Computed values

We ran MACE-MPA-0 (machine-learned potential) on Ta$_3$SbS$_{10}$ [P4mm] and found that its volume is 38.7 Å³ per atom.

We ran vdW-DF2 on a freestanding sheet of Ni$_2$CoCl$_6$ and found that its electron affinity is 6.19 eV.

We ran PBEsol on Ni7Si4 [P-6m2] (+1% biaxial strain in the (0001) plane) and found that its density of states within about 0.4 eV of the Fermi level is 0.491 states/eV per atom, its energy relative to the unstrained cell is 3.108 meV/atom and its mean in-plane stress, positive in tension is 4.665 GPa.

When NbCrN$_2$ [R$\bar{3}$m] is calculated with PBEsol, the net moment is 0.46 μB per atom.

When SnAl$_2$PbO$_6$ [I$\bar{4}$2m] is calculated with HSE06@PBE, the calculated smallest direct gap is 2.754 eV.

When AlGaPSb [Pmm2] is calculated with PBE, the calculated band gap is 0.30 eV.

As measured, MnTe (P63/mmc) at ambient pressure has a volume of 24.89 Å³/atom (diffraction). We ran MACE-MPA-0 (machine-learned potential) on manganese monotelluride [P6$_3$/mmc] (external pressure of 4 GPa) (remark: doubtful: it relaxed to a cell whose proportions differ from the given one's by over 8%) and found that its volume is 20.9 Å³ per atom.

We ran LDA on Sc2InBN4 [Cmmm] and found that its volume is 10.3 Å³ per atom.

We ran LDA on ordered Ge$_{0.5}$Si$_{0.5}$P [P3m1] (external pressure of 1 GPa) and found that its hole mass (harmonic mean over directions) is 0.408 m_e.

We ran PBEsol on CoRuMoTa [Pmmm] and found that its volume is 14.0 Å³ per atom.

When Zn$_5$MgO$_6$ [P3m1] is calculated with PBE, the volume is 12.4 Å³ per atom.

When rhodium monogermanide [F$\bar{4}$3m] is calculated with PBEsol (remark: doubtful: it includes the strain energy of another functional's geometry), the energy relative to the Pm-3m structure is 403.7 meV/atom.

We ran PBEsol on Al$_3$ZnPt$_{12}$ [P4/mmm] and found that its density of states within about 0.4 eV of the Fermi level is 0.672 states/eV per atom.

When Al$_2$GaInO$_6$ [R3] (-1.2% biaxial strain parallel to (0001)) is calculated with PBE, the energy relative to the unstrained cell is 4.437 meV/atom and the mean in-plane stress, positive in tension is -5.478 GPa.

In experiments on RuAl (Pm-3m), the volume is 13.39 Å³/atom (diffraction). We ran PBE on B2 RuAl [Pm$\bar{3}$m] and found that its volume is 13.5 Å³ per atom.

When ScLa$_5$O$_9$ [R3] is calculated with WC, the volume is 15.6 Å³ per atom.

When Pt2CuAl [I-4m2] is calculated with PBEsol, the lowest optical phonon at the zone centre (negative if imaginary) is 115.5 cm⁻¹.

We ran r2SCAN on Cu$_7$AgO$_4$ [P2/m] and found that its volume is 13.5 Å³ per atom.

When CuBiTe2 [R-3m] is calculated with PBEsol, the density of states within about 0.2 eV of the Fermi level is 0.347 states/eV per atom and the mean Fermi velocity is 7.105 10⁵ m/s.

Measurements on BiSr2 (I4/mmm) find a density of 5.75 g/cm³ (La2Sb type, X-ray diffraction) and a = 5.01, c = 17.68 Å (La2Sb type, X-ray diffraction). We ran PBE on BiSr$_2$ [I4/mmm] and found that its density is 5.320 g/cm³, its mean distance to the nearest neighbour is 3.453 Å, its lattice constant a is 5.143 Å, its lattice constant c is 18.14 Å and its mean distance from the Sr site to its first shell of neighbours is 3.807 Å.

We ran r2SCAN on ZrHfCaBaO$_6$ [I$\bar{4}$] and found that its energy of formation is -3.65 eV per atom.

We ran EAM (force field) on Ni$_2$PtFe [R$\bar{3}$m] (under uniaxial strain of -0.5% in the [0001] direction) and found that its energy relative to the unstrained cell is 0.198 meV/atom and its uniaxial stress, positive in tension is -1.065 GPa.

When TlCsH$_2$ [R$\bar{3}$m] is calculated with PBE+SOC, the density of states within about 0.2 eV of the Fermi level is 0.181 states/eV per atom and the mean Fermi velocity is 6.096 10⁵ m/s.

In experiments on InAs (F-43m), the Poisson's ratio is 0.28 (polycrystal), the longitudinal speed of sound is 4.35 km/s and the transverse speed of sound is 2.35 km/s. In experiments on InAs (sphalerite, F-43m), the Vickers hardness is 3.3 GPa and the Debye temperature is 249 K. When 2H-indium monoarsenide is calculated with PET-MAD-S 1.6 (machine-learned potential), the elastic constant C44 is 22.57 GPa, the Poisson's ratio (Hill average) is 0.294, the Vickers hardness (empirical estimate) is 4.055 GPa, the longitudinal speed of sound in a polycrystal is 4.076 km/s, the transverse speed of sound in a polycrystal is 2.201 km/s and the elastic Debye temperature is 239.7 K.